BaCaAg4Sn4 [Cmmm, orthorhombic] / DFT-HSE06 / volume: 26.1 Å³/atom
KAgSe [Cmcm] / PET-OMat-S (machine-learned potential) / volume: 31.1 Å³/atom; vs experiment: KAgSe (P4/nmm): volume = 25.84 Å³/atom (diffraction)